With LAK, we obtain for rock-salt ScN (Fm-3m) an incompressibility of 218 GPa. Experimentally, it has a bulk modulus of 221 GPa (powder, synchrotron XRD in a diamond anvil cell to 53.9 GPa).

With MACE-MPA-0 (machine-learned potential), we obtain for triclinic SnGeSi₂O₈ (P1) an incompressibility of 37 GPa.

Calculations on hexagonal Ca₃SSe₂ (P6̄m2) with PET-OMat-S (machine-learned potential) yield an incompressibility of 49 GPa.

With DFT-PBEsol, we obtain for MgSb2 (P21/m) an incompressibility of 40 GPa.

With SevenNet-0 (machine-learned potential), we obtain for cubic Hf₄C₃N (Pm3̄m) an incompressibility of 257 GPa.

Calculations on hexagonal perovskite rubidium nickel chloride with DFT-PBEsol (remark: not the ground state) yield an incompressibility of 20 GPa.

Calculations on cubic Li (lithium) (Fm3̄m) with DFT-PBEsol yield an incompressibility of 14 GPa. Measurements on Li (Im-3m) find a bulk modulus of 13.3 GPa (single crystal, from single-crystal elastic constants).

Calculations on orthorhombic Ni₂CoFe (Pmm2) with MEAM (force field) yield an incompressibility of 197 GPa.

Calculations on CuAgAl2Se4 (I-4) with PET-MAD-S 1.6+D3(BJ) (machine-learned potential) yield an incompressibility of 64 GPa.

Calculations on tetragonal BaTeO₄ (barium tellurate) (I4₁/a) with MACE-MPA-0 (machine-learned potential) yield an incompressibility of 57 GPa.

Calculations on rhombohedral lithium niobate (R3c) with DFT-PBEsol yield an incompressibility of 116 GPa. When LiNbO3 (R3c) is measured, the bulk modulus is 117.38 GPa (trigonal, single crystal, 298 K, Hill average of single-crystal constants, adiabatic, ultrasonic pulse).

Calculations on monoclinic Pd₂Se₂TeS (P2₁) with PET-OMAD-S (machine-learned potential) yield an incompressibility of 39 GPa.

Calculations on rhombohedral NbTaAgLiO₆ (R3) with DFT-PBEsol yield an incompressibility of 120 GPa.

With MACE-MPA-0 (machine-learned potential), we obtain for CoAl6 (C2/m) an incompressibility of 103 GPa.

With MACE-MPA-0 (machine-learned potential), we obtain for Pd4Ni2Sn2Ge (Pm) an incompressibility of 131 GPa.

Calculations on SnSi6Ge7 (C2) with PET-OMat-S (machine-learned potential) yield an incompressibility of 67 GPa.

With DFT-PBEsol, we obtain for trigonal CdLi₂Ag₃ (P3̄m1) an incompressibility of 66 GPa.

Calculations on rhombohedral Al₂PAs (R3m) with PBE+D3(BJ) yield an incompressibility of 80 GPa.

With DFT-PBE, we obtain for cubic GaAl₃As₄ (P4̄3m) an incompressibility of 66 GPa.

With PBE+D3(BJ), we obtain for monoclinic WTaS₄ (Cm) an incompressibility of 62 GPa.

Calculations on cubic Mg₄TeS₃ (Pm3̄m) with PET-OMAD-S (machine-learned potential) yield an incompressibility of 65 GPa.

Calculations on tetragonal V₄TiHfH₈ (I4̄) with PET-MAD-S 1.6 (machine-learned potential) yield an incompressibility of 153 GPa.

Calculations on In2AlGa2As5 (P1) with MACE-MPA-0 (machine-learned potential) yield an incompressibility of 59 GPa.

With PET-OMat-S+D3(BJ) (machine-learned potential), we obtain for monoclinic SnZrS₄ (P2/m) an incompressibility of 40 GPa.

Calculations on monoclinic Sc₂SiGeO₇ (Cm) with rigid-ion Morse (force field) yield an incompressibility of 161 GPa.

Calculations on trigonal CdZn₅Se₃Te₃ (P31m) with DFT-PBEsol yield an incompressibility of 54 GPa.

With MACE-MPA-0 (machine-learned potential), we obtain for triclinic LaYSiGeO₇ (P1) an incompressibility of 111 GPa.

Calculations on rhombohedral Ta₂AgLiO₆ (R32) with MACE-MPA-0 (machine-learned potential) yield an incompressibility of 158 GPa.

With DFT-PBEsol, we obtain for L1₂-ordered Pd₃Ag an incompressibility of 180 GPa.

Calculations on orthorhombic Al₃GaPSb₃ (Amm2) with DFT-PBE yield an incompressibility of 54 GPa.

With DFT-PBEsol, we obtain for tetragonal InScN₂ (P4/mmm) an incompressibility of 196 GPa.

With PET-OMat-S (machine-learned potential), we obtain for rhombohedral Cr₃AlCd₂S₈ (R3̄m) an incompressibility of 80 GPa.